First-principles data

vdW-DF-cx predicts that chalcopyrite silver indium ditelluride has a length of lattice vector a of 6.457 Å and a cell length c of 12.807 Å. In the lab, it shows a = 6.419, c = 12.58 Å. MS2 gives xenotime erbium(III) phosphate a ΔH_f of -3.1 eV per atom. In the lab, ErPO4 (I41/amd) shows a formation enthalpy of -1985 kJ/mol (powder, 298 K, oxide-melt drop solution calorimetry).